Benchmark for CsEuS2 (P63/mmc)

Lattice constant a. Calculations give 4.145 Å with GGA-PBEsol. Experiment gives 4.131 Å.

Lattice constant c. Calculations give 15.75 Å with GGA-PBEsol. Measurements give 15.991 Å.